Simulation summary

When Fe3ZnGe2 [#191] is calculated with PET-OMat-S (machine-learned potential), the lowest zone-center optical phonon frequency (negative if imaginary) is 36.68 cm⁻¹.
We ran PBEsol on In3N2As [I-4m2] and found that its average volume per atom is 19.1 Å^3/atom.
We ran MACE-MPA-0 (machine-learned potential) on Os2Fe4GaSn [#38] (remark: without LO-TO splitting) and found that its ω_max(Γ) is 219 cm⁻¹.
We ran PBEsol on Cu3In2Sb [P4/mmm] and found that its density of electronic states g(E) within roughly 0.2 eV on either side of the Fermi level is 0.350 states/eV per atom.
We ran HSE06 on Sr2AuP [R3m] and found that its computed Eg (direct) is 1.160 eV, its Voigt–Reuss–Hill shear modulus is 15.57 GPa, its VRH Young's modulus is 39.83 GPa, its second-order elastic constant C11 is 57.79 GPa, its second-order elastic constant C12 is 21.87 GPa and its second-order elastic constant C13 is 16.58 GPa.
We ran PBEsol on Ca4Ni4Al [#12] (+0.75% (010) biaxial strain) and found that its average volume per atom is 20.0 Å^3/atom.
We ran PBEsol on murdochite (Cu6PbO8) (under 6 GPa pressure) and found that its density of electronic states g(E) within roughly 0.4 eV on either side of the Fermi level is 0.418 states/eV per atom.
We ran PET-OMAD-S+D3(BJ) (machine-learned potential) on C6H8N2O2 [P21/c] (+1% biaxial strain in the (010) plane) and found that its strain energy is 0.134 meV per atom and its direction-averaged in-plane stress σip (positive for tension) is 0.290 GPa.
We ran PBEsol on PdCo3Ni4Ge4 [P3m1] and found that its average volume per atom is 11.9 Å^3/atom.
When Ba2ZnBi2 [#72] (+1.2% uniaxial deformation along [010]) is calculated with r2SCAN, the computed electronic band gap is 0.43 eV.
We ran HSE06 on Mg3HgZnTe5 [#160] and found that its ρ_calc is 4.905 g/cc, its mean nearest-neighbour (NN) spacing is 2.760 Å, its lattice constant a is 4.539 Å, its cell length c is 55.60 Å and its average distance from the Te site to its 4 nearest neighbors is 2.780 Å.
When Sn3Si2 [#160] (+0.8% uniaxial deformation along [11-20]) is calculated with r2SCAN, the average strain perpendicular to the loading direction is -0.227 %.
We ran PBEsol on ScPt2Cd [#123] (remark: doubtful: differences from other cells or methods may come from unequal k-meshes, smearings or other settings) and found that its Voigt–Reuss–Hill shear modulus is 51.42 GPa, its VRH Young's modulus is 139.7 GPa, its second-order elastic constant C11 is 204.4 GPa, its second-order elastic constant C12 is 129.2 GPa, its second-order elastic constant C13 is 145.8 GPa and its second-order elastic constant C33 is 233.2 GPa.
When Au2CuIn4 [#12] (under 1 GPa pressure) is calculated with WC, the density of electronic states g(E) within roughly 0.2 eV on either side of the Fermi level is 0.363 states/eV per atom.
When La2Ni2SnSiAs2 [#99] (+0.5% (001) biaxial strain) is calculated with HSE06, the computed electronic band gap is 0.00 eV.
We ran HSE06 on Ba4Sn [#87] and found that its density of electronic states g(E) within roughly 0.2 eV on either side of the Fermi level is 0.721 states/eV per atom, its Voigt–Reuss–Hill shear modulus is 6.67 GPa, its VRH Young's modulus is 16.77 GPa, its second-order elastic constant C11 is 13.87 GPa, its second-order elastic constant C12 is 8.36 GPa and its second-order elastic constant C13 is 7.81 GPa.
We ran WC on Ge3SnC4 [Pm] and found that its density of electronic states g(E) within roughly 0.2 eV on either side of the Fermi level is 0.265 states/eV per atom.
When MoGa6 [#225] is calculated with HSE06, the computed electronic band gap is 0.00 eV.
When CoPtPd2Si5 [#156] (+3% uniaxial deformation along [0001]) is calculated with rev-vdW-DF2, the density of electronic states g(E) within roughly 0.2 eV on either side of the Fermi level is 0.364 states/eV per atom.
When Pb2Ti4O9F2 [#12] (+1% (010) biaxial strain) is calculated with PBEsol, the CBM effective mass is 1.61 m₀.
We ran PBEsol on La3Zn2In4 [#12] and found that its lattice constant a is 11.34 Å, its unit cell dimension b is 4.782 Å, its cell length c is 9.127 Å, its ρ_calc is 7.210 g/cc, its mean nearest-neighbour (NN) spacing is 2.881 Å and its conventional-cell β is 110.5 degrees.
We ran r2SCAN+SOC on V2PdAu [#123] and found that its average volume per atom is 14.4 Å^3/atom.
When HfW4Si3C8 [P3m1] is calculated with BLYP, the density of electronic states g(E) within roughly 0.4 eV on either side of the Fermi level is 0.447 states/eV per atom.
We ran LDA on Li2Au2SeS [#12] (+0.5% (010) biaxial strain) and found that its computed electronic band gap is 1.60 eV.
When Hf2Zr3N4 [#164] is calculated with PBEsol (remark: doubtful: the average over energy may be far from the value at the Fermi level itself, and can even change the other way), the density of electronic states g(E) within roughly 0.2 eV on either side of the Fermi level is 0.477 states/eV per atom.
When Cs2NaNF6 [#225] (under 9 GPa pressure) is calculated with CHGNet 0.3.0 (machine-learned potential), the average volume per atom is 13.5 Å^3/atom.
When Ta2Ag9Ni [#123] is calculated with r2SCAN (remark: doubtful), the average volume per atom is 17.0 Å^3/atom.
We ran evGW0@r2SCAN on Sn2Pb2SSe3 [#156] (under 1.5 GPa pressure) and found that its computed electronic band gap is 0.97 eV.
When Mn3Si [#194] is calculated with HSE06 (remark: not the ground state), the computed electronic band gap is 0.00 eV. When Mn3Si (Fm-3m) is measured, the band gap is 0 eV (a metal, no gap).
When Ag2HgSnSTe3 [#8] (+1.6% (010) biaxial strain) is calculated with HSE06, the computed Eg (direct) is 0.510 eV.
When Sr2Au3Ag4 [#69] (ε = +1.5% along [001], all other strain components zero) is calculated with r2SCAN+SOC, the density of electronic states g(E) within roughly 0.2 eV on either side of the Fermi level is 0.345 states/eV per atom.
When VPtS3Se [P3m1] (no spin) is calculated with r2SCAN+D3(BJ), the computed electronic band gap is 0.00 eV.